We ran DFT (PBEsol) on LiDyPd4 (F-43m) (-2.25% biaxial strain in the (001) plane, other dimensions held) and found that its magnetic moment is 0.79 μ_B/atom.
When VPtSe2Te2 (P2/m) is calculated with DFT (PBE), the magnetic moment is 0.23 μ_B/atom.
When L12 Ni$_3$Fe (+1.5% uniaxial strain along [001]) is calculated with DFT (PBEsol), the magnetic moment is 1.19 μ_B/atom. Experiment gives unstrained Ni3Fe (Cu3Au type, Pm-3m) a saturation moment per atom of 1.2 μB (0 K, ordered state).
When monoclinic NiMnSrF$_7$ (C2, monoclinic) is calculated with DFT (r2SCAN), the magnetic moment is 0.20 μ_B/atom.
When monoclinic Cr$_2$TiMoN$_4$ (P2/m, monoclinic) is calculated with DFT (PBE), the magnetic moment is 0.50 μ_B/atom.
When HfMn6Sn6 (P6/mmm) (-1.5% biaxial strain in the (0001) plane) is calculated with DFT (PBE), the magnetic moment is 1.00 μ_B/atom.
We ran DFT (PBE) on Mn3Co3Ga2 (R-3m) (+2.4% biaxial strain in the (0001) plane, other dimensions held) (remark: doubtful) and found that its magnetic moment is 0.31 μ_B/atom.
We ran DFT (PBEsol) on rhombohedral Ni$_2$OS (R-3m, rhombohedral) and found that its magnetic moment is 0.00 μ_B/atom.
When orthorhombic CrTi$_2$Hf$_2$N$_5$ (Imm2, orthorhombic) is calculated with DFT (PBEsol), the magnetic moment is 0.23 μ_B/atom.
When monoclinic MnHgS$_2$ (Cm, monoclinic) is calculated with r2SCAN0, the magnetic moment is 0.00 μ_B/atom.
When rhombohedral MnCaF$_2$I$_2$ (R-3m, rhombohedral) (on the lattice of CaHgF2I2) is calculated with DFT (PBE), the magnetic moment is 0.83 μ_B/atom.
When cubic Ni$_4$YYb$_3$Sb$_4$ (P-43m, cubic) (at 12 GPa) is calculated with DFT (PBEsol), the magnetic moment is 0.10 μ_B/atom.
When Fe2Co3Ni3 (R-3m) is calculated with DFT (PBEsol), the magnetic moment is 1.51 μ_B/atom.
When tetragonal ordered EuS$_{0.5}$Te$_{0.5}$ (P4/mmm, tetragonal) is calculated with DFT (PBE), the magnetic moment is 3.48 μ_B/atom.
When orthorhombic FeMo$_2$ (Fmmm, orthorhombic) is calculated with DFT (PBE) (remark: doubtful), the magnetic moment is 0.69 μ_B/atom.
When tetragonal NbFeBa$_2$O$_6$ (P4/mmm, tetragonal) (+1.6% biaxial strain in the (110) plane, other dimensions held) is calculated with AM05, the magnetic moment is 0.42 μ_B/atom.
We ran revPBE on calcite-type VBO$_3$ (R-3c, rhombohedral) (+1% biaxial strain in the (0001) plane, other dimensions held) and found that its magnetic moment is 0.40 μ_B/atom. Experiment gives unstrained VBO3 (R-3c) a saturation moment per atom of 0.362 μB (single crystal, static magnetisation).
We ran DFT (LDA) on Ce2SnS5 (Pbam) (+1% biaxial strain in the (100) plane) and found that its magnetic moment is 0.16 μ_B/atom.
When tetragonal RuZrPb$_2$O$_6$ (P4/mmm, tetragonal) is calculated with DFT (PBEsol), the magnetic moment is 0.14 μ_B/atom.
When B2 TiCo is calculated with DFT (PBE), the magnetic moment is 0.44 μ_B/atom.
When rhombohedral NiCoFe$_3$ (R3m, rhombohedral) is calculated with DFT (PBEsol) (remark: doubtful), the magnetic moment is 1.65 μ_B/atom.
When trigonal Sn$_7$ZnV$_{10}$ (P-31m, trigonal) is calculated with DFT (PBE), the magnetic moment is 0.27 μ_B/atom.
We ran revPBE on orthorhombic ordered Ba$_{0.5}$Sr$_{0.5}$RuO$_3$ (Imm2, orthorhombic) and found that its magnetic moment is 0.37 μ_B/atom.
We ran DFT (r2SCAN) on MnS (R-3m) (-3.6% biaxial strain in the (0001) plane) and found that its magnetic moment is 0.00 μ_B/atom.
When orthorhombic NbVO$_4$ (Cmmm, orthorhombic) is calculated with MS2, the magnetic moment is 0.32 μ_B/atom.
When orthorhombic Sn$_2$InCuO$_6$ (Pmm2, orthorhombic) is calculated with AM05, the magnetic moment is 0.02 μ_B/atom.
When VSn2NbSe8 (P2/m) (on the lattice of VSn2NbS8) is calculated with PBE+D3(BJ), the magnetic moment is 0.10 μ_B/atom.
We ran DFT (r2SCAN) on rhombohedral MnCdO$_2$ (R-3m, rhombohedral) (+2.4% biaxial strain in the (0001) plane, other dimensions held) and found that its magnetic moment is 1.25 μ_B/atom.
We ran revPBE on monoclinic Ni$_3$Pt$_2$Co$_3$ (Pm, monoclinic) (+1.5% uniaxial strain along [010]) and found that its magnetic moment is 0.98 μ_B/atom.
When rhombohedral MnAuC$_2$O$_6$ (R-3, rhombohedral) (at 20 GPa) is calculated with PW91 (remark: doubtful: the cell isn't fully relaxed), the magnetic moment is 0.40 μ_B/atom.
When hexagonal VBiS$_4$ (P-6m2, hexagonal) is calculated with PBE+D3(BJ), the magnetic moment is 0.13 μ_B/atom.
When rhombohedral SnNiO$_3$ (R3c, rhombohedral) is calculated with mBJ, the magnetic moment is 0.00 μ_B/atom.